First-principles data

Compound, Symmetry, Case, Theory, Theoretical band-gap energy [eV], experiment
LiScSi2O6, C2/c, "(001) surface, 10.1 Å film", HSE06, 4.73, -
NaSbS2, -, "(001) surface slab, ~11 Å thick", HSEsol, 0.80, -
Hf2TiVMo8, P-4m2, -, PBEsol, 0.00, -
Ba2CN2Br2, #12, -, HSE06, 4.90, -
Sr2CuO2Br, #166, -, HSE06, 4.11, -
Cs3H2F, I4/mmm, "(100) surface, 8.7 Å film", HSE06, 2.73, -
Cd2ZnS3(10-10) surface, #186, 10.4 Å thick, PBEsol, 1.51, -
MoTe2, #187, -, r²SCAN+rVV10, 0.94, "MoTe2 (2H hexagonal, P63/mmc): band gap = 0.83 eV"
MoO2, #225, -, PBEsol+DMFT, 1.84, -
ordered Hg0.25Zn0.75S0.5Se0.5, #25, -, PBEsol, 0.63, -
MgNbOsGa(110) surface, #216, 19.9 Å thick, HSE06, 0.00, -
Zr4NbN4(100) surface, #87, 7.1 Å thick, r2SCAN, 0.00, -
SrRuAgP(100) surface, #129, 7.9 Å thick, LDA, 0.00, -
ordered Nb2Se1.5S1.5, #6, -, HISS+SOC, 0.00, -
PdCuZnAl, F-43m, "(110) surface, 6.3 Å film", PBEsol, 0.00, -
NaAlSe2, #122, -, r2SCAN, 3.36, -